Calculated properties

PBEsol predicts that CoW (space group P4/mmm, #123) has an electronic density of states near the Fermi level (within about 0.2 eV) of 0.615 states/eV per atom, a mean Fermi speed of 5.160 10⁵ m/s, a direction-averaged ω$_{p}$ of 6.473 eV, a bare in-plane plasma frequency ω$_{p}$,ab of 6.877 eV, a free-carrier plasma energy in the c direction of 5.575 eV and a ρ × λ (directional average) of 7.673 10⁻¹⁶ Ω m². r2SCAN predicts that SnAu$_{2}$MgSe$_{3}$Te (space group Cm, #8) (remark: without LO-TO splitting) has an ω$_{max}$(Γ) of 288 cm⁻¹. PBEsol predicts that Sn$_{3}$NiBa (space group I4mm, #107) (+2% biaxial strain in (001), no Poisson relaxation) (remark: without LO-TO splitting) has an ω$_{max}$(Γ) of 191 cm⁻¹. r2SCAN gives In5AlAs3Bi3 (space group P3m1) (-2% uniaxial strain along [11-20]) a lowest zone-center optical phonon frequency (negative if imaginary) of 18.75 cm⁻¹. PBEsol predicts that chalcopyrite AlAgSe$_{2}$ (at a pressure of 1 GPa) has an atomic volume of 24 A^3/atom. As measured, AlAgSe2 (I-42d) at ambient pressure has a volume of 23.83 Å³/atom (diffraction). r2SCAN gives cubic Si$_{3}$N$_{4}$ ((111) plane strained biaxially by +2%) a total energy per atom referenced to zero strain of 17.00 meV/atom and a direction-averaged in-plane stress σ$_{ip}$ (positive for tension) of 15.86 GPa. HSE06 gives TaHfC$_{2}$ (space group Pmmn, #59) a calculated bandgap of 0.0 eV. PBEsol predicts that Ga$_{2}$SbN$_{2}$As (space group P3m1, #156) has a C33 of 153.4 GPa, a C44 of 44.54 GPa, a direction-averaged ω$_{p}$ of 2.994 eV, a bare in-plane plasma frequency ω$_{p}$,ab of 3.640 eV, a free-carrier plasma energy in the c direction of 0.625 eV and a ρ × λ (directional average) of 35.82 10⁻¹⁶ Ω m². HSE06 predicts that AlGaS$_{3}$ (space group Cc, #9) (+0.5% [001] uniaxial strain) has a calculated smallest valence-to-conduction band gap at the same k-point of 3.350 eV. r2SCAN predicts that Zn$_{3}$CdO$_{4}$ (space group R$\bar{3}$m, #166) has a C33 of 297.8 GPa, a C44 of 61.55 GPa, a Poisson's ratio (Voigt–Reuss–Hill average) of 0.340, a longitudinal sound speed in the polycrystalline material of 6.000 km/s, an aggregate shear-wave velocity V$_{S}$ of 2.951 km/s and a Debye temperature Θ$_{D}$ from the average sound velocity of 450.6 K. LDA predicts that pyrite-type SnO2 (space group Pa-3) (+2.25% shear strain between [110] and [001]) (remark: without LO-TO splitting) has an ω$_{max}$(Γ) of 644 cm⁻¹. When unstrained SnO2 (rutile, P42/mnm) is measured, the highest zone-centre phonon is 776 cm⁻¹ (B2g Raman). GW (G0W0 from r2SCAN) predicts that BaVPO6 (space group P312) (on the lattice of BaVAsO6) has a calculated bandgap of 2.9 eV.